Simulation summary

EuNiSn3 (I4mm), -0.8% biaxial strain in the (001) plane by PBEsol → unit-cell edge length a 4.633 angstrom, cell parameter along the c axis 10.70 angstrom, density ρ 8.195 g/cm³, avg. NN distance rNN 2.640 angstrom, minimum first-shell distance around Sn 2.429 angstrom, maximum first-shell bond length around tin 2.503 angstrom
monoclinic C6H2F4O2 (P21/c, No. 14), under 1 GPa by r2SCANh → computed minimum vertical band gap 4.106 eV
trigonal Y3PdCd2 (P-3m1, No. 164) by MACE-MPA-0 (machine-learned potential) → volume 24.8 Å³ per atom
monoclinic C18H8N4Se2 (C2/m, No. 12), under 1 GPa by r2SCAN → electronic DOS in a window of about ±0.4 eV centered on the Fermi energy 0.146 states/eV per atom
orthorhombic ZrGeO4 (Cmmm, No. 65) by GW (G₀W₀@PBE) → computed bandgap 2.99 eV
triclinic Sr4Ru2CoNiSi4 (P1, No. 1) by r2SCAN → electronic DOS in a window of about ±0.4 eV centered on the Fermi energy 0.577 states/eV per atom
orthorhombic Au6AgAl2 (Fmmm, No. 69) by PBEsol → formation enthalpy -0.24 eV atom⁻¹
orthorhombic CuRhAl4 (Cmmm, No. 65) by r2SCAN → volume 14.1 Å³ per atom
B1 ZnO by PBEsol → volume 9.7 Å³ per atom [experiment: ZnO (P63mc): volume 11.90 Å³/atom (293 K, diffraction)]
tetragonal Zn4NiAuGa2 (P4/mmm, No. 123), fixed Zn4NiCuGa2 cell by PBEsol → computed bandgap 0.00 eV
tetragonal Hf5Cd4Al (P4/mmm, No. 123), (001)-plane biaxial strain: +1.5% by HISS → volume 20.7 Å³ per atom
ZrTa2Si2 (P4/mbm) by PBEsol → electronic DOS in a window of about ±0.2 eV centered on the Fermi energy 0.246 states/eV per atom
rhombohedral CaSrSTe (R3m, No. 160) by PET-MAD-S 1.6+D3(BJ) (machine-learned potential) → lowest ω_opt(Γ) (< 0 if imaginary) 110.2 cm⁻¹
hexagonal Ru9Ni (P-6m2, No. 187), ε_biax = -3.6% in the (0001) plane, all other strains zero by r2SCAN → avg. NN distance rNN 2.574 angstrom, minimum first-shell distance around Ni 2.520 angstrom, maximum first-shell bond length around nickel 2.602 angstrom
orthorhombic HgZn4S3Se2 (Imm2, No. 44), (100)-plane biaxial strain: -1.2% by HSE06 → maximum first-shell bond length around zinc 2.450 angstrom, (100) out-of-plane strain 0.972 %
monoclinic Al4SiO8 (C2/m, No. 12), (001)-plane biaxial strain: -1.2% by r2SCAN → computed minimum vertical band gap 5.787 eV [experiment: unstrained Al4SiO8 (mullite, Pbam): band gap 7.7 eV (single crystal, electron energy loss)]